We ran DFT (PBEsol) on neutral V(O) (site 2 of 3) in lead metastannate (PbSnO₃) in C2/c (relative to the pure elements, supercell of 40 atoms) and found that its formation energy is 3.32 eV.
We ran revTPSS on Ta(W) in magnesium tungsten oxide (Mg₃WO₆) in P2₁/c (1/4 substitution) and found that its total spin moment ms of the cell is 1 μB and its largest on-site spin moment is 0.170 μB.
We ran r2SCAN+D3(BJ) on the (110) surface plane of cadmium polonide (CdPo) in F4̄3m (d_slab = 7.1 Å) (remark: doubtful: it includes the strain energy of another functional's geometry) and found that its surface energy σ is 0.32 J/m^2.
When a (0001) surface slab of CrCo₃ intermetallic (t ≈ 8 Å, outermost Co atoms replaced with Ir) is calculated with DFT (r2SCAN) (remark: doubtful: the cells may be in different spin or electronic states, so their differences needn't come from the stated change), the vacuum work function is 5.39 eV.
When Pt(Co) (site 1 of 2) in calcium cobalt oxide (Ca₃Co₂O₆) in R3̄c (1/8 substitution) is calculated with DFT (r2SCAN) (remark: doubtful: the run may have ended in a false, metastable or unconverged electronic or spin state), the calculated occupied-unoccupied gap is 0.000 eV.
We ran DFT (PBEsol) on neutral Vac(Pt) (site 1 of 4) in vanadium molybdenum platinum silicide (VMoPt₄Si₆) in Pm (relative to the pure elements, supercell of 24 atoms) and found that its formation energy is 2.71 eV.
We ran BEEF-vdW on Mn₈CN in Fm3̄m (remark: doubtful) and found that its mean atomic volume is 11.7 Å^3/atom.
We ran MS-B86bl on the (100) surface plane of ZrIn₃ intermetallic in I4/mmm (d_slab = 8.4 Å) (remark: doubtful: it includes the strain energy of another functional's geometry) and found that its surface energy σ is 1.17 J/m^2.
When the (010) Cu₃O₂F₂ surface in P2₁/c (d_slab = 9.0 Å) is calculated with DFT (r2SCAN), the E_vac − E_VBM is 5.93 eV.
As measured, YSi2 (P6/mmm) has a = 3.85, c = 4.14 Å (diffraction). When yttrium disilicide (YSi₂) in P6/mmm is calculated with DFT (r2SCAN), the a-axis length is 4.081 Å and the lattice parameter c is 3.981 Å.
We ran hybrid DFT (HSE06) on the (010) surface of SnTaNbO6 in Cm (3.8 Å film) and found that its surface energy σ is 0.39 J/m^2.
We ran DFT (r2SCAN) on Mn₄GeS₈ in R3̄m and found that its D(E) averaged from about 0.4 eV below to about 0.4 eV above EF is 0.319 states/eV per atom, its near-EF spin polarization is 85.47 % and its largest on-site spin moment is 4.163 μB.